NbCo$_2$Pt [P4/mmm]
functional: r2SCAN
average volume per atom: 13.2 Å^3/atom

Ti$_2$NbMoAl$_{12}$ [Pmmm], biaxial ε$_∥$ = -0.5%, (100) plane
functional: PET-OMAD-S (machine-learned potential)
average volume per atom: 15.3 Å^3/atom

SiO$_2$ [I4$_1$/amd], under 4 GPa
functional: PBEsol
density ρ: 3.914 g/cm^3
⟨d$_{NN}$⟩: 1.758 angstrom
minimum nearest-neighbour distance for Si: 1.758 angstrom
measured: SiO2 (phase not stated) at ambient pressure: density 2.66 g/cm³ (specific gravity)

Ca$_2$ZnMoO$_6$ [I4/m], constrained to the Sr$_2$ZnMoO$_6$ lattice
functional: PBEsol
lowest zone-centre optic mode frequency (negative when imaginary): -137.0 1/cm
mean clamped-ion dielectric constant: 5.524
long-wavelength index of refraction (isotropic average): 2.350
optical birefringence (extraordinary minus ordinary): -0.005

NaPSe2 [C2/m]
functional: HSE06@PBE
calculated lowest direct bandgap: 1.359 eV

Cu3NbTe2S2 [Cmm2]
functional: PBEsol
hole eff. mass (directional harmonic avg.): 0.413 m0
Voigt–Reuss–Hill shear modulus: 26.32 GPa
VRH-averaged elastic modulus E: 65.38 GPa
Poisson's ratio (Voigt–Reuss–Hill average): 0.242
isotropic aggregate V$_P$: 3.731 km s⁻¹

ordered GeS$_{0.8}$Se$_{1.2}$ [P-3m1], +3.6% equibiaxial strain in (0001), other strain components zero
functional: vdW-DF-C09
density of states within about 0.4 eV of the Fermi energy: 0.287 states/eV per atom
strain energy E$_s$: 25.74 meV/atom
mean biaxial stress (tension positive): 4.947 GPa

Nb2CGe [P63/mmc], on the lattice of Nb2CIn
functional: PBEsol
density of states within about 0.2 eV of the Fermi energy: 0.517 states/eV per atom

Ba$_2$ScTaO$_6$ [P4/mmm]
functional: r2SCAN
remark: doubtful
CBM effective mass: 0.46 m0

Cs$_2$FI [R-3m]
functional: PET-MAD-S 1.6 (machine-learned potential)
K$_0$: 14 GPa

WZ AlAs
functional: CHGNet 0.3.0 (machine-learned potential)
Voigt–Reuss–Hill shear modulus: 12.01 GPa
VRH-averaged elastic modulus E: 33.75 GPa
C$_{11}$: 67.22 GPa
C$_{12}$: 49.31 GPa
C$_{13}$: 53.55 GPa
C$_{33}$: 100.0 GPa
measured: AlAs (F-43m): shear modulus 42.4 GPa, Young's modulus 116 GPa

ordered PbSe$_{0.4}$Te$_{0.6}$ [C2/m], +1% equibiaxial strain in (001), other strain components zero
functional: r2SCAN
calculated lowest direct bandgap: 0.773 eV

TaWN$_2$ [P-6m2]
functional: SCAN
density of states within about 0.2 eV of the Fermi energy: 0.409 states/eV per atom
average Fermi velocity: 5.509 10⁵ m/s

Na$_2$CdSnSe$_4$ [C2/m], biaxial ε$_∥$ = -1.5%, (010) plane
functional: LDA
average volume per atom: 22.6 Å^3/atom

CSiO$_4$ [F-43m]
functional: PBE
density ρ: 2.127 g/cm^3
⟨d$_{NN}$⟩: 1.412 angstrom
cell length a: 6.876 angstrom
mean bond length between the C site and its 4 nearest neighbours: 1.374 angstrom

ordered Ga$_{0.5}$Al$_{0.5}$P [P-4m2]
functional: LDA (VWN)
remark: doubtful
CBM effective mass: 0.40 m0

LaFe4B4 [P42/n]
functional: PBE
average volume per atom: 10.7 Å^3/atom

Au4Ge3 [R-3m]
functional: PBE+D3(BJ)
average volume per atom: 18.5 Å^3/atom

SrZrO$_3$ [Amm2]
functional: SevenNet-l3i5+D3(BJ) (machine-learned potential)
ΔE relative to Pm-3m: -4.07 meV/atom

Sc$_2$InGaO$_6$ [P-3m1]
functional: vdW-DF-C09
average volume per atom: 12.3 Å^3/atom

Gd$_{12}$Mn$_6$Sn [Im-3]
functional: PBE+U
magnetic moment per atom: 4.05 μ_B/atom

Hf$_2$TiSe$_6$, 2D sheet, uniaxial Δa/a$_0$ = +2% at fixed transverse dimensions, with a the shortest lattice vector
functional: PBEsol
IP: 5.39 eV

In$_5$Bi$_3$ [I4/mcm], -3% uniaxial deformation along [110]
functional: r2SCAN+SOC
density of states within about 0.4 eV of the Fermi energy: 0.427 states/eV per atom

O3-type NaCrS$_2$
functional: PET-OMat-S (machine-learned potential)
remark: without LO-TO splitting
highest optical phonon frequency at Γ: 310 1/cm

MoReS$_4$, 2D sheet, +1% uniaxial strain along the shortest lattice vector
functional: PBEsol
cell length a: 3.115 angstrom
b lattice parameter: 5.449 angstrom
⟨d$_{NN}$⟩: 2.377 angstrom
out-of-plane distance between the outermost atoms: 3.274 angstrom
minimum distance from Re to its nearest neighbors: 2.359 angstrom
longest center-to-vertex distance in the Re coordination polyhedron: 2.396 angstrom

YInAlN$_3$ [I4mm]
functional: PBE
average volume per atom: 12.5 Å^3/atom

NaCuSnN$_2$ [P-4m2]
functional: r2SCAN
average volume per atom: 15.5 Å^3/atom

Ge$_2$N$_2$O [Cc], +1% [010] uniaxial strain, lateral dimensions fixed
functional: PBEsol
⟨d$_{NN}$⟩: 1.816 angstrom
minimum distance from Ge to its nearest neighbors: 1.796 angstrom
longest center-to-vertex distance in the Ge coordination polyhedron: 1.862 angstrom

TiSn$_3$S$_4$Te$_4$ [R3m]
functional: PBEsol
enthalpy of formation: -0.42 eV atom⁻¹

ZnO [F-43m], -1% biaxial strain in the (111) plane
functional: Tersoff (force field)
remark: without LO-TO splitting
highest optical phonon frequency at Γ: 673 1/cm
measured: ZnO (P63mc): highest zone-centre phonon 552 cm⁻¹ (the silent B1 mode, at 10 K, by inelastic neutron scattering, on a single crystal)

ZrSiO$_4$ [Cmmm]
functional: PET-MAD-S 1.6 (machine-learned potential)
K$_0$: 251 GPa
measured: ZrSiO4 (zircon, I41/amd): bulk modulus 227 GPa (single crystal, linear P-V fit, static compression XRD)

In$_6$Se$_7$ [P2$_1$/m], biaxial ε$_∥$ = +0.8%, (001) plane
functional: PBEsol
average volume per atom: 25.5 Å^3/atom
measured: unstrained In6Se7 (P21): volume 25.55 Å³/atom (diffraction)